[PET-OMAD-S (machine-learned potential)] In3Sc2N5 in C2/m: volume = 12.0 Å³ per atom
[DFT-HSE06] UGa3 in P4/mmm (remark: not the ground state): volume = 19.6 Å³ per atom; vs experimental value: UGa3 (Pm-3m): volume 19.16 Å³/atom (diffraction)
[DFT-r2SCAN] Pd₅AuSn₃ in P6₃/mcm, hexagonal, at p = 7.5 GPa: volume = 16.4 Å³ per atom
[DFT-HSE06] TlFeSe₂ in C2/m, monoclinic (remark: not the ground state; doubtful: it relaxed to a cell whose proportions differ from the given one's by over 8%): volume = 26.3 Å³ per atom; vs experimental value: volume 25.75 Å³/atom (diffraction)
[PET-OMat-S (machine-learned potential)] CaNiSn in P4/nmm, tetragonal, -2% [001] uniaxial strain: volume = 22.6 Å³ per atom
[DFT-PBEsol] Ag₂CdGeS₂Se₂ in Fmm2, orthorhombic: volume = 23.9 Å³ per atom
[PET-OMAD-S (machine-learned potential)] Pd₃In₂Sn₃ in R-3m, rhombohedral: volume = 20.0 Å³ per atom
[MACE-MPA-0 (machine-learned potential)] K₅CoSeO₂ in P4/mmm, tetragonal: volume = 27.9 Å³ per atom
[HISS+SOC] TaV2Ni6Mg3 in Cmmm: volume = 12.9 Å³ per atom
[DFT-r2SCAN] YIr₂In in P6₃/mmc, hexagonal: volume = 19.8 Å³ per atom
[DFT-HSE06] MgBeZn₂Se₄ in Fmm2, orthorhombic: volume = 22.1 Å³ per atom
[SevenNet-l3i5 (machine-learned potential)] Al₄CN₂O in I-42m, tetragonal: volume = 11.1 Å³ per atom
[rev-vdW-DF2] Ge₆SnTe₈ in R-3, rhombohedral: volume = 30.3 Å³ per atom
[DFT-PBEsol] Fe₁₂Al₃Ga in Imm2, orthorhombic, AFM stacking of FM (010) layers: volume = 11.1 Å³ per atom
[rVV10] C₁₂H₈AuN₅O₃ in C2, monoclinic, biaxially strained by -0.75% in the (001) plane: volume = 11.2 Å³ per atom
[DFT-r2SCAN] MoIr₃Pt₄ in I4/mmm, tetragonal: volume = 14.9 Å³ per atom
[DFT-r2SCAN] SiSeS in P4/mbm: volume = 19.7 Å³ per atom
[DFT-r2SCAN] Pt2AgCu2 in I4mm: volume = 14.1 Å³ per atom
[DFT-PBEsol] Pu₃Sn in P4mm, tetragonal, biaxially strained by +1% in the (100) plane: volume = 23.7 Å³ per atom
[DFT-r2SCAN] In₂AlBSb₄ in Amm2, orthorhombic: volume = 29.1 Å³ per atom
[BEEF-vdW] ε-Au₃In: volume = 19.7 Å³ per atom; vs experimental value: volume 17.98 Å³/atom (diffraction)
[DFT-HSE06] Rb2CdGeSe4 in I-4, I-4 order with 100% unlike pairs: volume = 33.0 Å³ per atom
[DFT (LDA)] hexagonal close-packed ruthenium metal, -1.5% [11-20] uniaxial strain: volume = 12.9 Å³ per atom; vs experimental value: unstrained Ru (P63/mmc): volume 13.55 Å³/atom (diffraction)
[DFT-r2SCAN] InGa3Al4N8 in P3m1, at 12 GPa: volume = 10.8 Å³ per atom